Calculated properties

With DFT (PBE), we obtain for HfLi5P3 in C2/c ((001) in-plane biaxial strain of -0.8%) a strain energy per atom of 0.739 meV/atom and an average in-plane stress (tensile positive) of -0.794 GPa.

In experiments on unstrained Nb2O5 (orthorhombic T-phase, Pbam), the band gap is 3.42 eV (powder, UV-vis spectroscopy). With optB88-vdW, we obtain for Nb2O5 in P21/m (-1.2% [100] uniaxial strain) a computed smallest valence-to-conduction band gap at the same k-point of 2.864 eV.